Calculated properties

When Zr₂HfNbSe₈ (C2/m, no. 12) (-1% isotropic strain within the (100) plane) is calculated with r2SCAN+rVV10, the lowest zone-center optical phonon frequency (negative if imaginary) is 65.52 cm^-1.

When MoAs₂ (C2/m, no. 12) (+6.75% [001]/[010] shear strain) is calculated with vdW-DF3-opt1, the density of states within about 0.2 eV of the Fermi energy is 0.354 states/eV per atom, the energy difference ΔE with respect to the unstrained lattice is 17.42 meV per atom and the shear component of the stress tensor is 4.824 GPa.

We ran AM05 on SrCaLi (P4/nmm, no. 129) and found that its V/N is 40.1 Å3/atom.

We ran HSE06 hybrid DFT on RbSnSe₂F (P2₁/m, no. 11) and found that its computed band gap is 1.83 eV.

We ran r2SCAN meta-GGA on Cu2ZnSiS4 (Pc) (+2% uniaxial strain along [100], other dimensions held) (remark: without LO-TO splitting) and found that its highest Γ-point phonon frequency is 499 cm^-1.

When KCo₂P₂ (I4/mmm, no. 139) is calculated with HSE06 hybrid DFT, the density of states within about 0.2 eV of the Fermi energy is 0.202 states/eV per atom.

When La₆SbAs₃Se₂ (C2, no. 5) (at the lattice parameters of Y₆SbAs₃Se₂) is calculated with PET-OMAD-S (machine-learned potential) (remark: without LO-TO splitting), the highest Γ-point phonon frequency is 225 cm^-1.

When CdGa₄Bi₄Te (R3m, no. 160) (-1.5% isotropic strain within the (112̄0) plane) is calculated with PET-OMat-S+D3(BJ) (machine-learned potential), the lowest zone-center optical phonon frequency (negative if imaginary) is 16.86 cm^-1.

We ran r2SCAN meta-GGA on YInAl₂N₄ (I4̄, no. 82) and found that its formation energy per atom is -1.23 eV atom⁻¹.

We ran PET-MAD-S 1.6 (machine-learned potential) on PbSn₅Te₆ (C2/m, no. 12) and found that its formation energy per atom is -0.32 eV atom⁻¹.

When Ca₂GeI₆ (R3̄m, no. 166) is calculated with rVV10, the lowest zone-center optical phonon frequency (negative if imaginary) is 16.60 cm^-1.

We ran AM05 on HgIn2Te4 (P-42m) and found that its formation energy per atom is -0.28 eV atom⁻¹.

When In₃Al₂P₃As₂ (Imm2, no. 44) (+2% biaxial strain in (001), no Poisson relaxation) is calculated with HSE06 hybrid DFT, the computed min. direct gap is 1.408 eV, the energy difference ΔE with respect to the unstrained lattice is 9.514 meV per atom and the mean biaxial stress (tension positive) is 2.985 GPa.

We ran PET-OMat-S (machine-learned potential) on La₂PdGa (P4/mmm, no. 123) and found that its V/N is 26.0 Å3/atom.

When RbGaBrCl2 (P1) is calculated with DFT (PBEsol), the Hill-averaged shear modulus GH is 3.03 GPa, the modulus of elasticity (Hill average) is 7.99 GPa, the largest normal-mode wavenumber at the simulation cell's Brillouin-zone center is 353.1 cm^-1, the mixing energy relative to RbGaCl₃ and RbGaBr₃ in the C2/m structure is 0.582 meV per atom, the Poisson's ratio (Voigt–Reuss–Hill average) is 0.319 and the longitudinal sound velocity vl (polycrystalline) is 1.936 km s⁻¹.

We ran r2SCAN meta-GGA on TaNiCuSi₂ (I4̄m2, no. 119) (remark: without LO-TO splitting) and found that its highest Γ-point phonon frequency is 580 cm^-1.

When Mg₂Si (P4/nmm, no. 129) is calculated with LAK, the density of states within about 0.2 eV of the Fermi energy is 0.239 states/eV per atom.

We ran PET-OMat-S (machine-learned potential) on Ta₂TiWC₃ (R3m, no. 160) and found that its formation energy per atom is -0.54 eV atom⁻¹.

We ran HSE06 hybrid DFT on BeAg2GeTe3Se (P1) (+1.5% biaxial strain in the (001) plane) and found that its lattice constant a is 6.250 angstrom, its length of lattice vector b is 6.349 angstrom, its cell length c is 7.054 angstrom, its ρ_calc is 5.728 g/cm^3, its average nearest-neighbour interatomic distance is 2.461 angstrom and its shortest bond length from Ag to its first coordination sphere is 2.710 angstrom.

When Y₂RuCo₃ (R3̄m, no. 166) is calculated with PBEsol+DMFT, the computed band gap is 0.00 eV.

When CaCuP (P6₃/mmc, no. 194) is calculated with SevenNet-l3i5 (machine-learned potential), the formation energy per atom is -0.88 eV atom⁻¹.

When Fe₃Al (Fm3̄m, no. 225) (+2% isotropic strain within the (001) plane) is calculated with MEAM (force field), the lowest zone-center optical phonon frequency (negative if imaginary) is 215.4 cm^-1.

We ran DFT (PBEsol) on Na₂RuBr₆ (Fm3̄m, no. 225) and found that its density of states within about 0.2 eV of the Fermi energy is 0.498 states/eV per atom, its spin polarization P close to the Fermi level is -94.82 % and its maximum local spin moment is 1.297 Bohr magnetons.

We ran r2SCAN+SOC on InAl₃N₃As (Pm, no. 6) and found that its V/N is 14.1 Å3/atom.

We ran r2SCAN meta-GGA on TiNbSi₂As₂ (P4mm, no. 99) and found that its c-axis resistivity–mean free path product is 48.19 10⁻¹⁶ Ω m².

When Y₂O₂Te (I4/mmm, no. 139) (uniaxial strain ∥ [100]: +0.8%) is calculated with DFT (PBEsol), the computed min. direct gap is 2.145 eV.

When rhombohedral WS₂ (uniaxial strain ∥ [112̄0]: +0.5%) is calculated with rev-vdW-DF2, the energy difference ΔE with respect to the unstrained lattice is 0.285 meV per atom and the uniaxial stress σ (positive in tension) is 1.116 GPa.

We ran LDA (VWN) on ScNi₂Si₂ (I4/mmm, no. 139) and found that its density of states within about 0.2 eV of the Fermi energy is 0.699 states/eV per atom.

We ran HSE06+D3(BJ) on cinnabar (HgS) (P3₂21, no. 154) (-1.6% isotropic strain within the (112̄0) plane) and found that its V/N is 22.5 Å3/atom. Experimentally, unstrained HgS (P3221) has a volume of 23.55 Å³/atom (diffraction).

We ran mBEEF on In₄Al₂NSb₃As₂ (Pm, no. 6) (remark: doubtful: it includes the strain energy of another functional's geometry) and found that its formation energy per atom is -0.15 eV atom⁻¹.

We ran r2SCAN meta-GGA on RbScO₂ (P6₃/mmc, no. 194) (uniaxial strain ∥ [11̄00]: -2%) and found that its lowest zone-center optical phonon frequency (negative if imaginary) is 69.93 cm^-1, its mean electronic dielectric constant ε∞ is 3.770 and its directionally averaged long-wavelength refractive index is 1.942.

We ran DFT (PBEsol) on GaAlSb2 (Pmc21) and found that its longitudinal sound velocity vl (polycrystalline) is 4.343 km s⁻¹, its isotropic aggregate VS is 2.460 km s⁻¹ and its Debye temperature from elastic wave velocities is 265.6 K.